LAK run on GeO₈Zr₃ [No. 47], uniaxial strain ∥ [010]: +3% finished: volume = 12.6 Å³ per atom; vs expt.: unstrained GeO8Zr3 (I-42m): volume = 10.91 Å³/atom (diffraction)
r2SCAN+D3(BJ) run on ClSbSn [No. 156], at 6 gigapascals finished: volume = 26.4 Å³ per atom